Calculated properties

According to optB88-vdW, Al2B2GaN5 (R3m) (-3.6% axial strain along [0001] at fixed cross-section) has a computed Eg^dir of 4.021 eV. According to DFT-HSE06, AlGaNa2O4 (P-3m1) has a computed Eg^dir of 2.916 eV. At the HSE06@PBE level, C4SiSn3 (P-43m) (biaxial ε∥ = +0.5%, (001) plane) shows a computed Eg^dir of 2.345 eV. At the HSE06@PBE level, CdO6Zn5 (Cm) shows a computed Eg^dir of 2.039 eV. In experiments on SSeW (alloy, P63/mmc), the optical gap is 1.77 eV (1 layer, micro-photoluminescence peak). According to HSE06@PBE, SSeW (P3m1) has a computed Eg^dir of 1.776 eV. According to revTPSS, HfPtS4 (P2/m) (-4.5% axial strain along [001] at fixed cross-section) has a computed Eg^dir of 0.881 eV. At the GW (G0W0 from PBE) level, lithium niobite (LiNbO2) (biaxial ε∥ = +0.5%, (0001) plane) shows a computed Eg^dir of 2.374 eV. At the DFT-HSE06 level, CuNaS (P4/nmm) (under biaxial strain of +3% in the (001) plane, other dimensions fixed) shows a computed Eg^dir of 1.473 eV. As measured, unstrained ZrTiO4 (alloy, Pbcn) has a band gap of 3.65 eV (diffuse reflectance at room temperature). According to HSE06+D3(BJ), ZrTiO4 (Pmn21) (+6.75% shear strain between [100] and [010]) has a computed Eg^dir of 5.031 eV. At the HSE06@PBE level, CdO4Sn2Zn (P4mm) shows a computed Eg^dir of 1.812 eV. According to HSE06@PBE, MoSeTe (Pm) (+1% uniaxial strain along [001]) has a computed Eg^dir of 1.237 eV. At the RPBE+D3 level, Bi2Sb2SeTe5 (Cm) (remark: doubtful: the gap is so narrow that the bands may be crossed or inverted) shows a computed Eg^dir of 0.056 eV. According to DFT-PBEsol, HfMg2O6Sn (P4/mmm) has a computed Eg^dir of 1.191 eV. At the DFT-HSE06 level, a sheet of BiAsSeTe2 shows a computed Eg^dir of 1.433 eV. In experiments on ZnGeN2 (Pna21), the band gap is 3.2 eV (powder, diffuse reflectance at room temperature). At the HSEsol level, ZnGeN2 (P3m1) shows a computed Eg^dir of 0.299 eV. As measured, GaP0.5As0.5 (alloy, F-43m) has a smallest direct gap of 2.04 eV (polycrystal, 1e+17 carriers per cm³, 300 K, electroreflectance). At the DFT-HSE06 level, CuPt-ordered AsGa2P shows a computed Eg^dir of 1.885 eV.